Simulation summary

According to r2SCAN, Sc$_{2}$Ti$_{4}$Zn$_{3}$N$_{3}$ (space group C2/c) has a mean atomic volume of 13.6 Å³ per atom.
According to r2SCAN+rVV10, Cs2Cd2Se2S (space group C2/m) has a mean atomic volume of 32.9 Å³ per atom.
At the r2SCAN+rVV10 level, SrCaAg$_{2}$Br$_{6}$ (space group R3) shows a mean atomic volume of 30.3 Å³ per atom.
At the r2SCAN level, L12 VPd$_{3}$ shows a mean atomic volume of 14.6 Å³ per atom. Experimentally, VPd3 (I4/mmm) has a volume of 14.34 Å³/atom (diffraction).